At the PBE+D3(BJ) level, a neutral H interstitial in ZrTe2 (P-3m1) (27-atom cell) shows a largest atomic shift in the host crystal of 0.275 Å.
At the DFT (PBEsol) level, the (10-10) surface of ScHf5 (P-62m) (19.1 Å film) shows a ⟨dNN⟩ of 3.043 Å, a film thickness (nucleus to nucleus) of 17.16 Å and a shortest interatomic distance of 2.981 Å.
At the PBE+D3(BJ) level, ordered In0.5Ga0.5S (P3m1) shows a calculated smallest direct gap of 0.940 eV.
According to GFN1-xTB (tight binding), SnGe7C4 (Cm) has a DOS near EF (about ±0.4 eV) of 0.110 states/eV per atom.
At the r2SCAN meta-GGA level, an ultrathin sheet of stannous oxide shows a VBM depth below vacuum of 5.77 eV.
At the HSE06@PBE level, the ordered AlP0.5As0.5(11-20) surface (R3m) (9.9 Å film) shows a conduction band minimum below the vacuum level of 4.41 eV.
According to DFT (PBE), the orthorhombic barium chloride(0 1 0) surface (Pnma) (7.1 Å film) has a conduction band minimum below the vacuum level of 2.16 eV.
According to PBE+D3(BJ), a V_Ga^0 center (site 3 of 3) in ordered Ga0.5Al0.5As (P1) (36-atom cell) (remark: doubtful) has a total spin magnetic moment of the cell of 0.385 μ_B and a highest spin moment of any atom of 0.116 μ_B.
At the DFT-LDA level, S substituting for P in In4N3P (P-43m) (1 in 4) shows a calculated electronic gap between occupied and empty levels of 0.000 eV.
According to PBE+D3(BJ), Si substituting for Al (site 2 of 2) in GaAl2N3 (P3m1) (1 in 8) (remark: doubtful) has a total spin magnetic moment of the cell of 0.003 μ_B and a highest spin moment of any atom of 0.001 μ_B.
According to DFT (PBE), the (11-20) surface of hcp Pt (P63/mmc) (5.5 Å film) has a work function φ of 5.60 eV. Experiment gives Pt (Fm-3m) a work function of 5.3 eV (electrode metal).
At the WC level, ZrMoP2 (Imm2) shows a DOS near EF (about ±0.2 eV) of 0.292 states/eV per atom and a mean Fermi speed of 2.637 10⁵ m/s.
According to DFT (PBEsol), the rhombohedral bismuth(10-11) surface (11.3 Å film) (remark: doubtful) has a work function φ of 4.34 eV. Experiment gives Bi (A7, R-3m) a work function of 4.28 eV (thermionic).
At the RPBE+D3 level, a sheet of BiSbSeTe2 (R3m) (2 layers) (remark: doubtful) shows a conduction band minimum below the vacuum level of 4.32 eV.
According to DFT (PBEsol), the InBP2(11-20) surface (R3m) (5.4 Å film) has a surface energy σ of 0.21 J m-2.
At the PET-OMat-S (machine-learned potential) level, the antifluorite potassium selenide(1 1 1) surface (8.6 Å film) shows a surface energy σ of 0.16 J m-2.
According to DFT (PBEsol), a H_i^0 center in rhombohedral BiAlO3 (40-atom cell, from the pure elements) has an energy of formation of 2.06 eV.
According to DFT (PBEsol), ordered Hf0.5Zr0.5SiO4 (P2) has a V/N of 11.1 Å³ per atom.
At the MACE-MPA-0+D3(BJ) (machine-learned potential) level, BiSb3SeTe5 (Cm) (remark: without LO-TO splitting) shows a highest optical phonon frequency at Γ of 174 1/cm.
At the r2SCAN meta-GGA level, the α-tantalum metal(0 0 1) surface (14.8 Å film) shows a calculated band gap of 0.00 eV. When bulk Ta (Im-3m) is measured, the band gap is 0 eV (a metal, no gap).
At the WC level, the AlBN2(11-20) surface (P3m1) (8.6 Å film) shows a VBM depth below vacuum of 5.17 eV.
At the MACE-MPA-0 (machine-learned potential) level, Ga4P2AsSb (P3m1) shows a bulk modulus B0 of 65 GPa.
At the DFT (PBE) level, the sodium bismuth sulfide(11-20) surface (R-3m) (4.1 Å film) shows a calculated band gap of 2.29 eV. Experimentally, NaBiS2 (alloy, Fm-3m) has a band gap of 1.4 eV (nanostructure, optical absorption).
According to PBE+D3(BJ), an ultrathin sheet of HfSbCl (P3m1) (1 layer) has an enthalpy of formation of -0.80 eV/atom.
At the DFT (PBE) level, a Si_Ge^0 center in ordered Ge1.5Si1.5N4 (P-6) (28-atom cell) shows an average outward breathing displacement of the defect's nearest neighbours of -0.085 Å and a largest atomic shift in the host crystal of 0.091 Å.
According to DFT (PBEsol), a (110) film of FeRh (about 11 Å thick, with Zr for the outermost Fe) has a calculated band gap of 0.00 eV.
At the optB88-vdW level, ordered SnBr0.5I1.5 (P3m1) shows a calculated maximum gap around the Fermi energy of 1.692 eV and a calculated electronic gap between occupied and empty levels of 1.692 eV.
According to r2SCAN meta-GGA, the rhombohedral germanium monotelluride(11-20) surface (12.5 Å film) has a conduction band minimum below the vacuum level of 4.04 eV. Experimentally, GeTe (R3m) has an electron affinity of 4.2 eV (2e+20 carriers per cm³, from Al-Al2O3-GeTe junction, tunnelling).
At the r2SCAN meta-GGA level, Th3Si2 (P4/mbm) shows an enthalpy of formation of -0.69 eV/atom. In experiments on it, the formation enthalpy is -279.6 kJ/mol (298 K).
According to DFT-LDA, the Ge2N2O(0 1 0) surface (Cmc21) (5.8 Å film) (remark: doubtful: it includes the strain energy of another functional's geometry) has a surface energy σ of 1.73 J m-2.
According to DFT (PBEsol), a V_Cr^0 center (site 2 of 3) in dichromium trisulfide (R-3) (30-atom cell, Cr-rich) has an energy of formation of 2.42 eV.
According to r²SCAN+D3(BJ), cubic strontium stannate (Pm-3m) has a V/N of 13.3 Å³ per atom. As measured, SrSnO3 (Pnma) has a volume of 13.07 Å³/atom (diffraction).